alpha-quartz SiO2: calculated and measured properties

Volume: calculated: GAM 13.03 Å³/atom; PBE0 13.08 Å³/atom; PBE+D2 12.47 Å³/atom; r2SCAN+D3(BJ) 12.34 Å³/atom; vdW-DF-C09 11.72 Å³/atom; DFT (PBE) 13.38 Å³/atom; r2SCAN meta-GGA 12.63 Å³/atom; rigid-ion Morse (force field) 12.68 Å³/atom; DFT (PBEsol) 12.86 Å³/atom; HSE06 hybrid DFT 13.03 Å³/atom; SevenNet-0+D3(BJ) (machine-learned potential) 12.62 Å³/atom; LDA+U 11.61 Å³/atom; PET-OMat-S (machine-learned potential) 13.29 Å³/atom; SevenNet-l3i5+D3(BJ) (machine-learned potential) 12.61 Å³/atom | expt.: 12.56 Å³/atom (diffraction); 12.54 Å³/atom (diffraction); 12.58 Å³/atom (diffraction); 12.58 Å³/atom (diffraction)
Lattice constant a: calculated: DFT (PBE) 5.025 Å; DFT-LDA 4.877 Å; HSE06 hybrid DFT 4.98 Å; DFT (PBEsol) 4.958 Å; r2SCAN meta-GGA 4.924 Å | expt.: 4.913 Å (low quartz (α-quartz)); 4.912 Å (diffraction)
Static dielectric constant: calculated: PBEsol+D3(BJ)-ATM 4.784; r2SCAN meta-GGA 4.469; r2SCAN+rVV10 4.5; DFT (PBE) 4.582; r2SCAN+D3(BJ)-ATM 4.505; DFT (PBEsol) 4.642; DFT-LDA 4.735 | expt.: 4.5 (quartz, at 1.8 GHz); 4.34 (quartz, single crystal, 290 to 295 K, at 30 MHz); 4.6 (quartz, at 1 kHz)
Shear modulus: calculated: SevenNet-0 (machine-learned potential) 43.27 GPa; DFT-LDA 34.33 GPa; DFT (PBE) 42.4 GPa; Vashishta (force field) 27.35 GPa; non-SCC DFTB (tight binding) 34.99 GPa; rigid-ion Morse (force field) 40.72 GPa; PET-OMAD-S (machine-learned potential) 40.87 GPa; MACE-MPA-0 (machine-learned potential) 42.38 GPa; r2SCAN meta-GGA 44 GPa; AM05 42.07 GPa; PBE+D3(BJ) 41.27 GPa; DFT (PBEsol) 39.49 GPa; r2SCAN+rVV10 45 GPa; SevenNet-l3i5 (machine-learned potential) 40.72 GPa | expt.: 44.1 GPa (single crystal, Hill average of measured single-crystal constants); 45 GPa (quartz, isotropic polycrystalline average); 44.3 GPa (295 K, Voigt-Reuss-Hill average of measured elastic constants); 29.47 GPa (quartz, single crystal, AT-cut plate, thickness-shear mode)
Longitudinal speed of sound: calculated: rigid-ion Morse (force field) 5.932 km/s; PET-OMAD-S (machine-learned potential) 5.857 km/s; MACE-MPA-0 (machine-learned potential) 6.064 km/s; SevenNet-0 (machine-learned potential) 6.088 km/s; CHGNet 0.3.0 (machine-learned potential) 6.283 km/s; DFT-LDA 5.716 km/s; Vashishta (force field) 5.322 km/s; DFT (PBE) 5.949 km/s; PET-OMat-S (machine-learned potential) 6.251 km/s; PBE+D3(BJ) 5.913 km/s; DFT (PBEsol) 5.649 km/s; r2SCAN meta-GGA 6.07 km/s; SevenNet-l3i5 (machine-learned potential) 5.854 km/s; non-SCC DFTB (tight binding) 5.133 km/s | expt.: 5900 m/s, or 5.9 km/s (quartz); 5.8 km/s (quartz)
Formation energy: calculated: DFT (PBE) -2.774 eV/atom; r2SCAN+rVV10 -3.055 eV/atom; SevenNet-l3i5+D3(BJ) (machine-learned potential) -2.823 eV/atom; PBE0 -2.928 eV/atom; WC -2.77 eV/atom; DFT (PBEsol) -2.864 eV/atom; DFT-LDA -3.132 eV/atom; RPBE -2.648 eV/atom; r2SCAN meta-GGA -3.022 eV/atom; PW91 -2.743 eV/atom; r2SCAN0 -3.1 eV/atom; revPBE -2.682 eV/atom; SevenNet-0+D3(BJ) (machine-learned potential) -2.869 eV/atom; HSE06 hybrid DFT -2.972 eV/atom | expt.: -910.94 kJ/mol, or -3.1471 eV/atom (formation enthalpy, alpha, 298 K); -910.9 kJ/mol, or -3.147 eV/atom (formation enthalpy, 298 K, Kubaschewski thermochemical tables)
C44: calculated: SevenNet-0 (machine-learned potential) 54.64 GPa; non-SCC DFTB (tight binding) 46.61 GPa; SevenNet-l3i5 (machine-learned potential) 50.44 GPa; DFT (PBEsol) 52.48 GPa; r2SCAN meta-GGA 59 GPa; Vashishta (force field) 32.05 GPa; PET-OMAD-S (machine-learned potential) 53.47 GPa; MACE-MPA-0 (machine-learned potential) 52.24 GPa; AM05 52.29 GPa; DFT-LDA 50.72 GPa; PET-OMat-S (machine-learned potential) 55.27 GPa; PBE+D3(BJ) 56.52 GPa; rigid-ion Morse (force field) 49.41 GPa; DFT (PBE) 53.43 GPa | expt.: 58.65 GPa (quartz, single crystal); 57.9 GPa (quartz, single crystal, 293 K); 57.8 GPa (α (trigonal), single crystal, 298 K); 58.2 GPa (quartz, trigonal, single crystal, 298 K)
Electronic dielectric constant: calculated: DFT (PBE) 2.418; PBE+D3(BJ) 2.424; PBEsol+D3(BJ)-ATM 2.547; r2SCAN shifted to the HSE06 gap 2.32; PBEsol+D3(BJ) 2.489; DFT (PBEsol) 2.481; r2SCAN+D3(BJ)-ATM 2.405; HSE06 hybrid DFT 2.34; r2SCAN meta-GGA 2.38; DFT-LDA 2.497 | expt.: 2.4 (α-quartz)
Density: calculated: r2SCAN+rVV10 2.71 g/cm³; DFT-LDA 2.7 g/cm³; r2SCAN meta-GGA 2.63 g/cm³; PBE0 2.54 g/cm³; derived from the RPA on the volume (on r2SCAN's orbitals) 2.632 g/cm³; DFT (PBE) 2.48 g/cm³; DFT (PBEsol) 2.579 g/cm³; r2SCAN+U 2.63 g/cm³; r2SCAN0 2.65 g/cm³; HSE06 hybrid DFT 2.535 g/cm³ | expt.: 2.6 g/cm³ (α-quartz, single crystal)
C13: calculated: DFT (PBEsol) 5.82 GPa; r2SCAN meta-GGA 12.11 GPa; AM05 5.93 GPa; MACE-MPA-0 (machine-learned potential) 12.14 GPa; rigid-ion Morse (force field) 11.79 GPa; SevenNet-l3i5 (machine-learned potential) 8.17 GPa; PET-OMAD-S (machine-learned potential) 10.69 GPa; Vashishta (force field) 22.95 GPa; SevenNet-0 (machine-learned potential) 13.55 GPa; PBE+D3(BJ) 13.56 GPa; non-SCC DFTB (tight binding) 0.59 GPa; DFT (PBE) 13.79 GPa; DFT-LDA 25.58 GPa | expt.: 11.7 GPa (quartz, single crystal); 11.9 GPa (experiment quoted from Kushibiki et al.); 11.93 GPa (α-quartz)